According to hybrid DFT (HSE06), intermetallic Hf3Au2 (I4/mmm, #139) has a formation energy per atom of -0.38 eV per atom.
At the DFT (r2SCAN) level, molybdenum mercury indium fluoride (MoHgInF6) (P312, #149) shows a formation energy per atom of -2.15 eV per atom.
According to rVV10, TaTi2S5Se (P3m1) has a formation energy per atom of -1.19 eV per atom.
According to DFT (r2SCAN), iron platinum nickel nitride (FePtNi2N) (P4/mmm, #123) (remark: not the ground state) has a total magnetic moment per atom of 0.12 μB per atom.
According to DFT (PBEsol), cesium potassium gold bromide (Cs2KAu3Br6) (C2/m, #12) has an average ε∞ of 2.462 and a direction-averaged n(0) of 1.569.
At the HISS level, LiFe2Si (Fm-3m) shows a total magnetic moment per atom of 1.60 μB per atom.
According to RPA@r²SCAN, copper aluminum gallium oxide (CuAl4GaO8) (R3m, #160) has a formation energy per atom of -2.77 eV per atom.
According to MACE-MPA-0 (machine-learned potential), SnPb2CGe2 (I-4m2, #119) (shear strain of +5.4% between the [001] and [110] directions) has an E(ε) − E(0) of 6.344 meV/atom and a shear stress τ of 1.433 GPa.
Measurements on MgZn2O3 (alloy, P63mc) find a band gap of 3.99 eV (film, optical transmission). At the B1WC level, magnesium zinc oxide (MgZn2O3) (I4/mmm, #139) ((001)-plane biaxial strain: -0.8%) shows a computed band gap of 3.06 eV.
At the PET-MAD-S 1.6 (machine-learned potential) level, calcium zirconium vanadium oxide (CaZrV2O8) (I-4m2, #119) (remark: without LO-TO splitting) shows an ω_max(Γ) of 912 1/cm.
According to DFT (r2SCAN), intermetallic NbInSn (Cmcm, #63) (remark: without LO-TO splitting) has an ω_max(Γ) of 217 1/cm.
According to PET-OMat-S (machine-learned potential), Ga2Al2P3As (Pmm2, #25) has a formation energy per atom of -0.49 eV per atom.
At the vdW-DF3-opt1 level, cadmium zinc oxide (Cd3ZnO4) (P-43m, #215) ((110)-plane biaxial strain: +1%) (remark: without LO-TO splitting) shows an ω_max(Γ) of 489 1/cm.
At the optB88-vdW level, NiSn2 (I4/mcm) shows a DOS near EF (about ±0.2 eV) of 0.482 states/eV per atom.
According to LAK, K2CdBrCl3 (Cm, #8) (remark: doubtful: it includes the strain energy of another functional's geometry) has a formation energy per atom of -1.91 eV per atom.
At the DFT (LDA) level, scandium indium aluminum nitride (ScIn3AlN5) (R3m, #160) (remark: doubtful: it includes the strain energy of another functional's geometry) shows a formation energy per atom of -0.79 eV per atom.
According to HSE06+D3, GeH (R-3m) (remark: doubtful: it relaxed to a cell whose proportions differ from the given one's by over 8%) has a cell volume per atom of 18.3 Å³ per atom.
According to DFT (PBEsol), intermetallic TaW3 (P4/mmm, #123) has a cell volume per atom of 16.1 Å³ per atom.
According to hybrid DFT (HSE06), Hf3ZrTi2Au3Cu3 (Cmm2, #35) (uniaxial [001] strain of +2.4%, laterally clamped) has a DOS near EF (about ±0.4 eV) of 0.438 states/eV per atom, an E(ε) − E(0) of 6.106 meV/atom and a uniaxial normal stress (compression negative) of 4.484 GPa.
At the hybrid DFT (HSE06) level, Ti4SnN2O (P-6m2) (remark: doubtful: it includes the strain energy of another functional's geometry) shows a formation energy per atom of -1.63 eV per atom.
At the DFT (r2SCAN) level, Na2AgAsSe4 (I-4) (on the lattice of Na2AgAsS4) shows an avg. NN distance rNN of 2.488 Å and an average distance from the Se site to the atoms in its nearest-neighbour shell of 2.309 Å.
At the PET-OMat-S (machine-learned potential) level, cubic rubidium hexabromotellurate shows a formation energy per atom of -1.20 eV per atom.
At the HSE06+D3(BJ) level, rhombohedral Sb2Te3 (R-3m) (+3.6% shear strain between [11-20] and [0001]) shows a computed lowest direct bandgap of 0.153 eV, an E(ε) − E(0) of 5.138 meV/atom and a shear stress τ of 1.353 GPa.
At the DFT (r2SCAN) level, Pb4Ge3Si3 (Imm2, #44) (with the lattice vectors of Sn4Ge3Si3) shows a DOS near EF (about ±0.2 eV) of 0.128 states/eV per atom.
Measurements on ZnTe (F-43m) find a highest zone-centre phonon of 176.8 cm⁻¹ (inelastic neutron scattering at room temperature). According to DFT (r2SCAN), NaCl-type zinc telluride (remark: without LO-TO splitting) has an ω_max(Γ) of 53 1/cm.
When SnO2 (P42/mnm) is measured, the band gap is 3.6 eV (tetragonal). At the evGW0@r²SCAN level, tetragonal rutile stannic oxide shows a computed band gap of 3.17 eV.
According to DFT (r2SCAN), CaGeTe2 (R-3m, #166) has an average electron effective mass of 0.25 m_0.
According to DFT (r2SCAN), intermetallic IrPt2Al2 (P-3m1, #164) (P = 20 GPa) (remark: without LO-TO splitting) has an ω_max(Γ) of 413 1/cm.
According to DFT (PBEsol), intermetallic MgZr2Au (P4mm, #99) has a lowest q = 0 optical phonon frequency ν_opt (minus sign if imaginary) of 88.62 1/cm, an e-ph resistivity at 300 K (I ∥ ab) of 29.77 uOhm cm, a 300 K lattice-scattering resistivity along c of 28.20 uOhm cm, an electron-phonon coupling constant λ of 0.387 and an electron mean free path at 300 K of 7.456 nm.
According to hybrid DFT (HSE06), In5GaP4Sb2 (C222) (+1% uniaxial strain along [010]) has a cell volume per atom of 27.6 Å³ per atom.
According to DFT (PBEsol), beryllium lead antimonide (BePbSb2) (I-42d, #122) has a formation energy per atom of 0.15 eV per atom.
According to rigid-ion Morse (force field), barium strontium oxide (Ba2SrO3) (Cmcm, #63) has an isotropic shear modulus μ (Hill approximation) of 29.27 GPa, a Young's modulus E in the Hill approximation of 75.46 GPa, a largest normal-mode wavenumber at the simulation cell's Brillouin-zone center of 486.1 1/cm, an E_mix (ref. BaO and SrO, both P63/mmc) of 14.65 meV/atom, a VRH Poisson's ratio of 0.289 and a polycrystalline longitudinal elastic wave velocity vl of 4.129 km/s.